Calculated properties

(010)-oriented CN<sub>2</sub>Nb<sub>2</sub>W surface (Amm2, No. 38), 8.9 Å film
functional: GGA-PBE
E<sub>surf</sub>: 2.9 J m⁻²

LiNaNbO<sub>6</sub>Ta (R3, No. 146)
functional: GGA-PBEsol
θ<sub>D</sub> from elastic constants: 381.7 K

CeO<sub>4</sub>Sn (I4<sub>1</sub>/amd, No. 141)
functional: GGA-PBE
remark: doubtful
hole effective mass (harmonic mean over directions): 0.946 mₑ

ordered Ga<sub>1.5</sub>Al<sub>0.5</sub>O<sub>3</sub> (R3, No. 146)
functional: GW (G₀W₀@PBE)
calculated E<sub>gap</sub>: 4.9 eV
observed: Ga1.5Al0.5O3 (alloy, monoclinic beta, C2/m): band gap = 5.15 eV (film, XPS energy loss onset)

(100)-oriented beta-AlGaO<sub>3</sub> surface, 5.9 Å film
functional: HSE06@PBE
calculated smallest direct gap: 5.032 eV
observed: AlGaO3 (alloy, R-3c): band gap = 6.45 eV (film, XPS energy-loss onset)

ordered MoS<sub>1.5</sub>Se<sub>0.5</sub> (P2<sub>1</sub>/m, No. 11)
functional: rev-vdW-DF2
hole effective mass (harmonic mean over directions): 0.865 mₑ

(100)-oriented NiRuSi<sub>2</sub> surface (P2<sub>1</sub>, No. 4), 9.1 Å film
functional: GGA-PBEsol
average nearest-neighbor distance ⟨d<sub>NN</sub>⟩: 2.335 Å
film thickness (nucleus to nucleus): 8.063 Å
separation of the closest pair of atoms: 2.296 Å

SnGe (P63mc), (10-10) surface, 11.2 Å film, hydrogen-capped
functional: r²SCAN
ionization potential (IP): 4.5 eV